Computed values

We ran PBEsol+D3(BJ) on double perovskite Cs2AgInBr6 in Fm-3m (at 6 GPa) and found that its calculated energy band gap is 0.0 eV. In experiments on Cs2AgInBr6 (Fm-3m) at ambient pressure, the optical gap is 2.36 eV (powder, diffuse reflectance). We ran HSE on Al4P2AsSb in Pmm2 (-3% biaxial strain in the (010) plane, other dimensions held) and found that its calculated energy band gap is 0.9 eV. When ZrReS₃Te in P3m1, trigonal (on the lattice of MoReS3Te) is calculated with GGA-PBE, the calculated energy band gap is 0.0 eV. When Ni₃Cu₃Sn₂ in Pm, monoclinic (at 9 GPa) is calculated with r²SCAN, the calculated energy band gap is 0.0 eV. When MoSeTe in P6₃mc, hexagonal (at 4 GPa) is calculated with HSE06@PBE, the calculated energy band gap is 0.8 eV. We ran PBE+D3(BJ) on wurtzite gallium mononitride in P6₃mc, hexagonal and found that its calculated energy band gap is 1.8 eV. Experiment gives GaN (P63mc) a band gap of 3.39 eV (bulk). When SnGeSeTe in Pm (at 1.5 GPa) is calculated with DFT-LDA (remark: doubtful: the gap is so narrow that the bands may be crossed or inverted), the calculated energy band gap is 0.0 eV. We ran optB88-vdW on SrCu₂O₃ in Cmmm, orthorhombic (at 1.5 GPa) and found that its calculated energy band gap is 0.0 eV. When SiC (carborundum) in Imm2, orthorhombic (-4.5% biaxial strain in the (001) plane, other dimensions held) is calculated with r²SCAN, the calculated energy band gap is 0.0 eV. Experiment gives unstrained SiC (4H, P63mc) a band gap of 3.27 eV. When GaAl₂As₃ in Imm2, orthorhombic (+2% biaxial strain in the (001) plane) is calculated with HSE06@PBE, the calculated energy band gap is 1.8 eV. When cubic hafnium(IV) oxide in Fm3̄m, cubic (at 3 GPa) is calculated with GW (G0W0@PBEsol), the calculated energy band gap is 5.4 eV. When HfO2 (amorphous) at ambient pressure is measured, the band gap is 5.7 eV (electron energy loss spectroscopy). We ran SCAN on SnGe₂Si₃N₈ in Pm, monoclinic (at 5 GPa) and found that its calculated energy band gap is 3.1 eV.